Relaxed structures from a DFT study of In on Mo's site in MoSe2 (P63/mmc)

They can include metastable forms and reference structures, such as a clean host or a free molecule. Learned potentials proposed many of the starting structures, and made any amorphous part.

A periodic cell (InMo17Se36, charge -1), relaxed in DD-RSH-CAM:
54
Lattice="9.916 0 0 4.958 8.5875 0 0 0 13.0926" pbc="T T T"
Se 1.79 0.837 1.585
Se 8.12 0.862 1.592
Se 4.943 0.95 1.616
Se 3.319 3.832 1.645
Se 6.625 3.818 1.643
Se 9.892 3.982 1.592
Se 8.303 6.691 1.566
Se 11.544 6.671 1.591
Se 4.963 6.718 1.651
Mo 3.371 1.922 3.269
Mo 6.514 1.903 3.27
In 9.948 1.924 3.27
Mo 4.977 4.796 3.27
Mo 11.602 4.848 3.27
Mo 8.232 4.901 3.27
Mo 6.733 7.536 3.27
Mo 13.129 7.546 3.269
Mo 9.907 7.614 3.27
Se 4.943 0.949 4.924
Se 8.121 0.863 4.946
Se 3.319 3.832 4.894
Se 6.625 3.818 4.897
Se 9.892 3.981 4.949
Se 4.964 6.718 4.889
Se 11.545 6.671 4.948
Se 1.79 0.836 4.953
Se 8.303 6.69 4.973
Se 3.305 1.909 8.178
Se 6.61 1.908 8.177
Se 9.916 1.908 8.177
Se 4.957 4.771 8.177
Se 8.262 4.77 8.178
Se 11.569 4.77 8.177
Se 6.609 7.633 8.179
Se 9.916 7.637 8.18
Se 13.221 7.634 8.177
Mo 1.658 0.958 9.816
Mo 4.962 0.961 9.817
Mo 8.266 0.958 9.816
Mo 3.309 3.82 9.816
Mo 6.614 3.82 9.816
Mo 9.92 3.821 9.815
Mo 4.961 6.683 9.816
Mo 8.266 6.683 9.816
Mo 11.575 6.682 9.815
Se 3.304 1.909 11.456
Se 6.611 1.907 11.456
Se 9.915 1.908 11.455
Se 4.958 4.77 11.455
Se 8.262 4.769 11.453
Se 11.569 4.77 11.453
Se 6.61 7.633 11.454
Se 9.918 7.633 11.452
Se 13.221 7.633 11.455

A periodic cell (InMo17Se36, charge -1), relaxed in DD-RSH-CAM:
54
Lattice="9.916 0 0 4.958 8.5875 0 0 0 13.0926" pbc="T T T"
Se 1.795 0.848 1.575
Se 4.968 0.938 1.592
Se 8.161 0.893 1.602
Se 6.616 3.811 1.65
Se 9.896 4.002 1.571
Se 4.953 6.688 1.649
Se 8.287 6.695 1.574
Se 11.553 6.703 1.593
Se 3.28 3.804 1.665
Mo 3.399 1.845 3.27
Mo 6.523 1.881 3.269
In 9.975 1.953 3.27
Mo 4.957 4.77 3.27
Mo 8.227 4.894 3.27
Mo 11.56 4.886 3.269
Mo 6.696 7.539 3.27
Mo 9.913 7.637 3.27
Mo 13.153 7.567 3.27
Se 4.97 0.937 4.947
Se 8.162 0.892 4.937
Se 3.28 3.804 4.875
Se 6.617 3.81 4.888
Se 4.953 6.687 4.891
Se 11.553 6.701 4.946
Se 1.796 0.847 4.965
Se 9.897 4.001 4.969
Se 8.288 6.694 4.966
Se 3.305 1.908 8.178
Se 6.61 1.908 8.178
Se 9.916 1.908 8.178
Se 4.956 4.77 8.176
Se 8.261 4.77 8.179
Se 11.568 4.77 8.177
Se 6.608 7.632 8.18
Se 9.916 7.636 8.18
Se 13.221 7.634 8.177
Mo 1.657 0.957 9.816
Mo 4.962 0.96 9.817
Mo 8.266 0.957 9.816
Mo 3.308 3.819 9.816
Mo 6.612 3.819 9.816
Mo 9.919 3.821 9.816
Mo 4.96 6.681 9.816
Mo 8.265 6.682 9.816
Mo 11.574 6.682 9.816
Se 3.304 1.908 11.455
Se 6.611 1.907 11.456
Se 9.916 1.908 11.455
Se 4.956 4.769 11.456
Se 8.261 4.769 11.452
Se 11.569 4.77 11.454
Se 6.609 7.632 11.454
Se 9.918 7.633 11.452
Se 13.221 7.633 11.454

A periodic cell (InMo17Se36, net moment 3 μB), relaxed in DD-RSH-CAM:
54
Lattice="9.916 0 0 4.958 8.5875 0 0 0 13.0926" pbc="T T T"
Se 1.784 0.85 1.564
Se 4.969 0.943 1.603
Se 8.16 0.89 1.579
Se 6.617 3.815 1.647
Se 9.894 3.995 1.562
Se 4.958 6.683 1.646
Se 8.284 6.696 1.589
Se 11.56 6.699 1.599
Se 3.285 3.807 1.653
Mo 3.38 1.862 3.269
Mo 6.535 1.88 3.271
In 9.956 1.943 3.271
Mo 4.95 4.765 3.27
Mo 8.245 4.871 3.27
Mo 11.565 4.864 3.27
Mo 6.684 7.567 3.269
Mo 9.92 7.637 3.27
Mo 13.159 7.579 3.269
Se 4.967 0.942 4.937
Se 3.285 3.806 4.886
Se 6.617 3.815 4.893
Se 4.958 6.683 4.893
Se 11.562 6.699 4.94
Se 1.784 0.849 4.975
Se 8.159 0.891 4.961
Se 9.895 3.995 4.978
Se 8.285 6.695 4.951
Se 3.305 1.908 8.18
Se 6.61 1.907 8.179
Se 9.916 1.908 8.179
Se 4.956 4.77 8.179
Se 8.261 4.771 8.18
Se 11.568 4.771 8.179
Se 6.609 7.632 8.181
Se 9.915 7.634 8.181
Se 13.222 7.633 8.179
Mo 1.657 0.957 9.816
Mo 4.962 0.959 9.817
Mo 8.268 0.958 9.816
Mo 3.309 3.82 9.816
Mo 6.613 3.82 9.815
Mo 9.92 3.822 9.816
Mo 4.961 6.682 9.817
Mo 8.265 6.682 9.816
Mo 11.574 6.683 9.815
Se 3.305 1.908 11.453
Se 6.611 1.908 11.453
Se 9.916 1.909 11.453
Se 4.957 4.769 11.453
Se 8.261 4.77 11.451
Se 11.569 4.771 11.452
Se 6.609 7.632 11.453
Se 9.916 7.632 11.451
Se 13.22 7.633 11.453
